Calculated properties

vdW-DF2 run on Sr4Ni3P in Pmm2, no. 25 finished: density of states within about 0.2 eV of the Fermi level = 0.549 states/eV per atom
GFN1-xTB (tight binding) run on Si3Ge4 in C2/m, at 1 GPa finished: hole mass (harmonic mean over directions) = 0.167 m_e
LDA run on α-PbO, ε_[100] = +1%, uniaxial finished: volume = 19.0 Å³ per atom [lab value: unstrained PbO (P4/nmm): volume = 19.64 Å³/atom (2 K, diffraction)]
LDA run on RuPd2NiSi4 in Pm, no. 6 finished: volume = 13.3 Å³ per atom
PBEsol run on InSe, 2D form finished: mean electron mass = 0.17 electron masses
PBEsol run on MnFe2Pt2Ni5 in P4/mmm, no. 123, ε_[100] = -0.5%, uniaxial finished: net moment = 1.16 μB per atom
r2SCAN run on Cs4InCuAs2 in C2/m, no. 12 finished: density of states within about 0.2 eV of the Fermi level = 0.792 states/eV per atom
HSE06 run on TiN in P63/mmc, no. 194 (remark: doubtful: it includes the strain energy of another functional's geometry) finished: energy relative to the WC type structure = -94.62 meV/atom
PET-OMat-S (machine-learned potential) run on SrCaNI in P-3m1, no. 164, P3m1 ordered phase, 50% dissimilar pairs finished: volume = 25.2 Å³ per atom
SevenNet-l3i5+D3(BJ) (machine-learned potential) run on Rb5RhSO2 in P4/mmm, no. 123 (remark: without LO-TO splitting) finished: top optical phonon = 627 cm⁻¹
LDA run on SrCaNb2O6 in Pmn21, no. 31, ε_[010] = +2.25%, uniaxial finished: density of states within about 0.4 eV of the Fermi level = 0.302 states/eV per atom
AM05 run on AgBiSb2Te4 in Cmmm finished: computed band gap = 0.00 eV
HSE03 run on Ti2NbSiGe5 in C2, no. 5, under 8 GPa finished: computed band gap = 0.00 eV
r2SCAN run on Ca2RuBiO6 in C2/m, no. 12 finished: energy of formation = -2.04 eV per atom
TM run on Ni2Ti3Cu3Al2 in Pm (remark: doubtful: it includes the strain energy of another functional's geometry) finished: energy of formation = -0.19 eV per atom
SevenNet-0 (machine-learned potential) run on TaIr3O8 in R-3, no. 148 (remark: without LO-TO splitting) finished: top optical phonon = 728 cm⁻¹
BEEF-vdW run on Ba2ZnSeO6 in Fm-3m, no. 225, ε_[001] = -1.2%, uniaxial finished: volume = 13.3 Å³ per atom
TASK run on C2H6Zn in P21/c, no. 14 finished: computed band gap = 6.21 eV
r2SCAN run on Sc3BiSeS5 in P21/m, no. 11 finished: energy of formation = -1.69 eV per atom
HSE06 run on V2GaB in P63/mmc, no. 194 finished: density of states within about 0.2 eV of the Fermi level = 0.248 states/eV per atom
r2SCAN run on AuIn in Pnma, no. 62 finished: density of states within about 0.2 eV of the Fermi level = 0.267 states/eV per atom
MACE-MPA-0 (machine-learned potential) run on KSmTe2 in R-3m finished: volume = 37.6 Å³ per atom
PBEsol+DMFT run on Ni2SiSe4 in Fd-3m, no. 227 finished: computed band gap = 0.00 eV
optB88-vdW run on Au2ZnIn3 in Pn-3m, no. 224 finished: density of states within about 0.4 eV of the Fermi level = 0.366 states/eV per atom
MS-B86bl run on hematite (Fe2O3), shear strain of +2.25% between the [11-20] and [0001] directions finished: net moment = 1.99 μB per atom [lab value: unstrained Fe2O3 (α (hematite), R-3c): saturation moment per atom = 0.002 μB (in a saturating field, along perpendicular to [111], weak ferromagnetic moment of canted antiferromagnet)]
HSE06 run on Pr2SeH4 in R-3m, no. 166 finished: net moment = 0.57 μB per atom
SevenNet-0 (machine-learned potential) run on GdAuOS in Cmme, no. 67 finished: energy of formation = -1.93 eV per atom
HISS run on Ca2NiAu3Ga4 in P-4m2, no. 115 finished: density of states within about 0.2 eV of the Fermi level = 0.321 states/eV per atom
rev-vdW-DF2 run on WS2 in R-3m finished: energy of formation = -0.73 eV per atom [lab value: WS2 (P63/mmc): formation enthalpy = -259.41 kJ/mol (298 K)]
r2SCAN+D4 run on C5H10N2Te2 in C2/c, no. 15, under 2 GPa (remark: doubtful: the cell isn't fully relaxed) finished: mean electron mass = 1.44 electron masses
PBEsol run on Ti2FeCo9 in P4/mmm, no. 123 finished: lowest optical phonon at the zone centre (negative if imaginary) = 108.4 cm⁻¹
MACE-MPA-0 (machine-learned potential) run on Hf2W2N3 in Imm2 finished: volume = 12.2 Å³ per atom